Nb2Si2C3 in I4/mmm
functional: DFT-PBEsol
DOS near E_F (about ±0.2 eV): 0.493 states/eV per atom
Voigt–Reuss–Hill shear modulus: 104.7 GPa
Hill Young's modulus E_H: 270.6 GPa
c11: 379.6 GPa
c12: 173.6 GPa
c13: 105.3 GPa

K in Im-3m, -1.6% biaxial strain in the (110) plane
functional: DFT-PBEsol
intrinsic resistivity at 300 K: 5 micro-ohm cm
measured: unstrained K (bcc, Im-3m): resistivity 7 μΩ cm

zinc-blende ZnSe in F-43m, +2.4% biaxial strain in the (001) plane
functional: Stillinger-Weber (force field)
cell volume per atom: 23 Å³/atom
measured: unstrained ZnSe (F-43m): volume 22.76 Å³/atom (diffraction)

LiLuO2 in I41/amd
functional: DFT-r2SCAN
calculated E_g (direct): 4.728 eV

Al3AsSb2 in P3m1, under uniaxial strain of -3% in the [0001] direction
functional: PET-OMAD-S (machine-learned potential)
orientation-averaged phonon thermal conductivity at room temperature: 24.68 W/mK
phonon thermal conductivity perpendicular to the c-axis at room temperature: 26.67 W/mK
lattice thermal conductivity parallel to c (300 K): 20.70 W/mK
average lattice thermal conductivity of the isotopically pure crystal at room temperature: 24.98 W/mK

ZB GaAs, under uniaxial strain of -1% in the [110] direction
functional: DFT-r2SCAN
cell volume per atom: 23 Å³/atom
measured: unstrained GaAs (F-43m): volume 22.59 Å³/atom (diffraction)

CaSn2Ge2 in P-3m1
functional: DFT-r2SCAN
DOS near E_F (about ±0.2 eV): 0.270 states/eV per atom

cubic BAs in F-43m, biaxially strained by -3% in the (001) plane
functional: GFN1-xTB (tight binding)
hole conductivity effective mass (directional harmonic mean): 0.199 m_e
strain energy per atom: 25.53 meV/atom
average in-plane stress (σ_xx + σ_yy)/2 (tensile > 0): -10.98 GPa